Q: What does DFT-LDA give for a (010)-oriented surface of CdHgZnTe3 [#44] (6.9 Å film)?
A: The ionization energy is 5.35 eV.

Task: estimate the DFT (PBE) result for the (11-20) surface of GaAlNAs [P3m1] (3.6 Å film).
Answer: ionization energy 5.33 eV

Task: estimate the DFT-LDA result for a two-dimensional structure of ReAg2Cl6 [#148] (2 layers).
Answer: ionization energy 6.27 eV

Q: What does HSE06@PBE give for the (010) surface of In2Hf2O7 [C2/m] (13.5 Å film)?
A: The ionization energy is 8.25 eV.

Q: What does r2SCAN meta-GGA give for the (11-20) surface of Sn2GeSeTe2 [P3m1] (6.4 Å film)?
A: The ionization energy is 4.87 eV.

Task: estimate the DFT-LDA result for a (11-20)-oriented surface of ordered ZnSe0.5Te0.5 [#156] (6.3 Å film).
Answer: ionization energy 5.87 eV

Task: estimate the HSEsol result for a two-dimensional structure of ordered InSe0.5S0.5 (under -1.2% of biaxial strain in its plane) (remark: doubtful).
Answer: ionization energy 6.88 eV

Task: estimate the HSE06@PBE result for a (11-20)-oriented surface of rhombohedral germanium telluride (4.2 Å film).
Answer: ionization energy 4.58 eV

Q: What does RPBE give for a sheet of SnGeTeSe (remark: doubtful)?
A: The ionization energy is 3.96 eV.

Task: estimate the PBE0@PBE result for a (0001)-oriented surface of CaMg2Bi2 [#164] (15.2 Å film).
Answer: ionization energy 4.40 eV

Task: estimate the optB88-vdW result for a (10-11)-oriented surface of lonsdaleite (carbon) [#194] (8.7 Å film, hydrogen-capped).
Answer: ionization energy 3.55 eV

Task: estimate the DFT (PBE) result for a (100)-oriented surface of HInO2 [#31] (9.9 Å film).
Answer: ionization energy 6.47 eV

Experimentally, AlN (P63mc) has an ionisation energy of 9.5 eV (air-exposed epitaxial film, unchanged after sputter and anneal, synchrotron ARUPS).
Task: estimate the DFT (PBEsol) result for the (001) surface of AlN [Fm-3m] (8.1 Å film).
Answer: ionization energy 4.89 eV

Task: estimate the DFT (PBEsol) result for a (001)-oriented surface of CdSe2O5 [#15] (7.8 Å film).
Answer: ionization energy 6.60 eV

In the lab, WS2 (R3m) shows an ionisation energy of 5.74 eV (film, 1 layer).
Task: estimate the rev-vdW-DF2 result for a sheet of WS2 [P63/mmc] (2 layers).
Answer: ionization energy 5.45 eV

When HgSe (F-43m) is measured, the ionisation energy is 5.8 eV (photoelectric threshold).
Q: What does r²SCAN+D3(BJ) give for the (110) surface of zinc-blende HgSe [F-43m] (13.1 Å film)?
A: The ionization energy is 5.45 eV.

Q: What does rev-vdW-DF2 give for a two-dimensional structure of boron nitride [#42] (2 layers)?
A: The ionization energy is 5.92 eV.

Q: What does MS2 give for the (010) surface of In2GaAlAs4 [Cm] (8.4 Å film)?
A: The ionization energy is 5.24 eV.

Task: estimate the PW91 result for a (11-20)-oriented surface of MgZnNF [#187] (5.3 Å film).
Answer: ionization energy 4.60 eV

In the lab, ZnS (phase not stated) shows an ionisation energy of 7.6 eV.
Q: What does WC give for a (10-10)-oriented surface of wurtzite zinc sulfide [#186] (6.7 Å film)?
A: The ionization energy is 6.13 eV.

In the lab, SiO2 (amorphous) shows an ionisation energy of 9.4 eV.
Task: estimate the DFT (PBE) result for a (110)-oriented surface of orthorhombic tridymite (silica) [#20] (13.1 Å film).
Answer: ionization energy 6.63 eV

Task: estimate the PBE+D4 result for a (010)-oriented surface of gold(III) oxide [#43] (12.8 Å film).
Answer: ionization energy 6.50 eV

Q: What does DFT (PBEsol) give for the (010) surface of GeSi5 [Imm2] (5.8 Å film, hydrogen-capped)?
A: The ionization energy is 4.71 eV.

Task: estimate the PBE+D3(BJ) result for the (10-10) surface of 4H-SiC [P63mc] (10.7 Å film, hydrogen-capped).
Answer: ionization energy 5.02 eV

Q: What does DFT (PBE) give for the (11-20) surface of Ga2AlAs2Sb [P3m1] (8.4 Å film)?
A: The ionization energy is 4.92 eV.

Q: What does DFT (PBE) give for a (11-20) slab of indium nitride (about 7 Å thick, with Ga for the outermost In)?
A: The ionization energy is 5.66 eV.

Task: estimate the PBE0@PBE result for a (010)-oriented surface of Ge2N2O [#36] (11.6 Å film).
Answer: ionization energy 7.88 eV

Task: estimate the DFT (PBE) result for a sheet of CdGeBr2Cl4.
Answer: ionization energy 7.32 eV

Task: estimate the DFT-LDA result for a two-dimensional structure of 3R-zirconium dichloride (3 layers) (remark: doubtful).
Answer: ionization energy 4.15 eV

Q: What does DFT-LDA give for a (010)-oriented surface of BeZnSTe [#8] (5.8 Å film)?
A: The ionization energy is 5.92 eV.

Q: What does DFT (PBE) give for a sheet of Ge2SSe?
A: The ionization energy is 4.30 eV.

As measured, SnSe (orthorhombic (GeS-type, Pnma)) has an ionisation energy of 4.92 eV ((100) face, XPS secondary cut-off).
Task: estimate the HSE06@PBE result for a sheet of α-SnSe [Pnma] (2 layers).
Answer: ionization energy 4.63 eV